DFT results

With PBE, we obtain for ReIr (space group Pmma) a shear modulus of 231 GPa and a Young's modulus of 575 GPa. Calculations on Li3SbO4 (lithium orthoantimonate) (space group Cmmm, orthorhombic) with r2SCAN yield a shear modulus of 58.9 GPa and a Young's modulus of 147 GPa. With r²SCAN+rVV10, we obtain for orthorhombic perovskite caesium lead chloride a shear modulus of 8 GPa and a Young's modulus of 21 GPa. In experiments on CsPbCl3 (cubic perovskite, Pm-3m), the shear modulus is 5.67 GPa (single crystal, 323 K, isotropic Hill average from single-crystal elastic constants, ultrasonic pulse). With r2SCAN, we obtain for LaAgAu (space group Pnma) a shear modulus of 22 GPa and a Young's modulus of 60 GPa. With r2SCAN, we obtain for epsilon-FeSi (space group P213) (no spin) a shear modulus of 168 GPa and a Young's modulus of 410 GPa. In the lab, FeSi (P213) shows a shear modulus of 116.5 GPa (ultrasonic interferometry with synchrotron X-rays) and a Young's modulus of 310 GPa. With r2SCAN, we obtain for CsGeSi4B (space group Ama2) a shear modulus of 58 GPa and a Young's modulus of 138 GPa. With PBE, we obtain for Br1 Li2 N3 (space group P-4m2, tetragonal) a shear modulus of 5.8 GPa and a Young's modulus of 16 GPa. Calculations on rock-salt praseodymium monophosphide with PBE yield a shear modulus of 50 GPa and a Young's modulus of 124 GPa.